Within HSEsol, a two-dimensional crystal of rhombohedral PbSiCS (R3m, rhombohedral) (2 monolayers) (remark: doubtful) is found to have a valence band maximum below the vacuum level of 4.50 eV.
rhombohedral AgInGe₂O₆ (11-20) (R-3, rhombohedral) (d_slab = 10.4 Å) was studied in PBE+D3(BJ), where its CBM depth below vacuum equals 5.60 eV.
The (100) surface of HfZr2Ti3N6 (C2/m) (14.0 Å film) was studied in PET-OMAD-S (machine-learned potential), where its surface energy γ equals 2.70 J m-2.
Neutral antisite silicon on the titanium sublattice in orthorhombic TiNb₂TaSi₄ (Pmm2, orthorhombic) (32 atoms per supercell, pure elements as reference) was studied in PBEsol, where its defect formation enthalpy ΔHf equals 1.87 eV.
Within MACE-MPA-0 (machine-learned potential), monoclinic ordered Sb₂Se₀.₅Te₂.₅ (Cm, monoclinic) is found to have a Hill-averaged shear modulus GH of 12.26 GPa and an isotropic Young's modulus in the Voigt–Reuss–Hill (VRH) scheme of 30.41 GPa.
Within r²SCAN+D3(BJ), the (100) surface of Sr2HfSnO6 (I4/m) (11.3 Å film) is found to have a theoretical smallest valence-to-conduction band gap at the same k-point of 3.356 eV.
rhombohedral AlTaCSi (11-20) (R3m, rhombohedral) (d_slab = 6.1 Å) was studied in r²SCAN, where its DOS within ~0.2 eV of EF equals 0.398 states/eV per atom.
CaRh2 (Fd-3m) was studied in PBEsol, where its DOS within ~0.4 eV of EF equals 1.074 states/eV per atom.
Within optB88-vdW, half-Heusler LuNiSb (110) (F-43m, cubic) (d_slab = 4.4 Å) (remark: doubtful: it includes the strain energy of another functional's geometry) is found to have a surface energy γ of 1.36 J m-2.
Within HSE06@PBE, tetragonal NbNO (110) (I4₁md, tetragonal) (d_slab = 7.0 Å) is found to have a theoretical bandgap energy of 3.35 eV. Experimentally, NbNO (P21/c) has an optical gap of 2.1 eV (at an unstated temperature, on a film).
Within PET-OMAD-S+D3(BJ) (machine-learned potential), tetragonal Al₂TaVO₈ (I-4, tetragonal) is found to have a maximum phonon frequency at Γ (simulation cell) of 830.7 cm-1.
tetragonal Co₂Pd (110) (I4/mmm, tetragonal) (d_slab = 5.6 Å) was studied in MEAM (force field), where its surface energy γ equals 2.18 J m-2.
The neutral antimony vacancy in rhombohedral InAlSbBi (R3m, rhombohedral) (28-atom host supercell) was studied in r²SCAN, where its theoretical maximum gap around the Fermi energy equals 0.413 eV and its theoretical energy separation between the highest filled and lowest empty states equals 0.000 eV.
A neutral Zr vacancy in ZrAs (Fm-3m) (32-atom cell) was studied in LDA, where its DOS within ~0.4 eV of EF equals 0.436 states/eV per atom.
Substitutional silicon on the nitrogen site (site 1 of 2) in orthorhombic Sc₂GaN₃ (Immm, orthorhombic) (doped with 6.67% silicon) was studied in vdW-DF2 (remark: doubtful: the moment doesn't fit the electron count, so bands are partly filled on this k-mesh), where its net spin magnetisation per cell equals 0.728 μ_B and its largest local spin magnetic moment μ_spin equals 0.257 μ_B.
Within rev-vdW-DF2, WMoSeTe3 (P3m1) is found to have a cell volume per atom of 24.1 Å³ per atom.
monoclinic In₂GaN₂As (C2, monoclinic) was studied in PBEsol, where its a-axis lattice constant equals 5.134 Å, its unit cell dimension b equals 15.97 Å and its c-axis length equals 3.518 Å.
spinel hafnium(IV) nitride was studied in PBEsol, where its a-axis lattice constant equals 8.984 Å.
Within PBEsol, L10 PdAu (P4/mmm) is found to have a free-carrier plasma energy averaged over all directions of 6.557 eV, an intraband plasma energy for polarisation parallel to the basal plane of 6.750 eV, a c-axis Drude plasma frequency of 6.154 eV, a ⟨ρλ⟩ (orientational average) of 9.134 10⁻¹⁶ Ω m², a ρ0λ within the basal plane of 8.191 10⁻¹⁶ Ω m² and a ρ0 × λ (∥ c) of 11.87 10⁻¹⁶ Ω m².
MgZn3O4 (Amm2) was studied in rigid-ion Morse (force field), where its cell volume per atom equals 12.3 Å³ per atom.
orthorhombic Zr₂GaBi (Amm2, orthorhombic) was studied in PET-OMAD-S (machine-learned potential), where its bulk modulus B0 equals 100 GPa.
Within PW91, beta-germanium nitride (0001) (P6₃/m, hexagonal) (d_slab = 7.7 Å) is found to have a CBM depth below vacuum of 5.10 eV.
Within PBEsol, MgAl4 (P-1) (remark: without LO-TO splitting) is found to have a highest phonon wavenumber at q = 0 (without LO–TO splitting) of 305 cm-1.
Within PBE+D3(BJ), a two-dimensional crystal of 3R-niobium disulfide (2 monolayers) is found to have a cleaving energy of 0.57 J m-2.